Computed values

AlSiCN in P3m1, No. 156, (11-20) slab by r2SCAN -> E_vac − E_VBM 5.35 eV
SrZrTe3 in Pnma, No. 62, (101) slab by r2SCAN+rVV10 -> E_vac − E_VBM 4.90 eV
Nd3IO7 in C2221, No. 20, (011) slab by r2SCAN (remark: 4f levels left out) -> E_vac − E_VBM 4.91 eV
cubic SrTiO3 in Pm-3m, (100) surface by r2SCAN -> E_vac − E_VBM 4.22 eV; vs experiment: SrTiO3 (cubic perovskite, Pm-3m): ionisation energy = 7.5 eV ((001) face, photoelectron spectroscopy)
Mg2In2Te5 in C2, No. 5, (40-3) slab by r2SCAN -> E_vac − E_VBM 5.72 eV
AgMg2InS4 in Cm, No. 8, (010) slab by r2SCAN -> E_vac − E_VBM 5.82 eV
LaGaOS2 in Pbcm, (111) surface by r2SCAN -> E_vac − E_VBM 5.82 eV
orthorhombic ZnGeN2, (100) slab by r2SCAN -> E_vac − E_VBM 5.62 eV
Ge2Se3 in P-31m, No. 162, (0001) slab by r2SCAN+rVV10 -> E_vac − E_VBM 6.23 eV
Cu2MgSiSeS3 in Pmn21, No. 31, (010) slab by r2SCAN -> E_vac − E_VBM 5.12 eV
KAgBiCl5 in C2/c, No. 15, (110) slab by r2SCAN -> E_vac − E_VBM 6.39 eV
BaGa2As2 in P21/c, (121) surface by r2SCAN+rVV10 -> E_vac − E_VBM 3.91 eV
BaCuSeF in P4/nmm, No. 129, (102) slab by r2SCAN -> E_vac − E_VBM 3.17 eV; vs experiment: BaCuSeF (P4/nmm): ionisation energy = 5.17 eV (film, XPS/UPS)
KCu2VS4 in Ama2, No. 40, (010) slab by r2SCAN -> E_vac − E_VBM 4.56 eV
Ra2Ta2O7 in Cmcm, No. 63, (010) slab by r2SCAN -> E_vac − E_VBM 7.05 eV
AgIn2SbTe2 in I-4m2, No. 119, (001) slab by r2SCAN+rVV10 -> E_vac − E_VBM 5.06 eV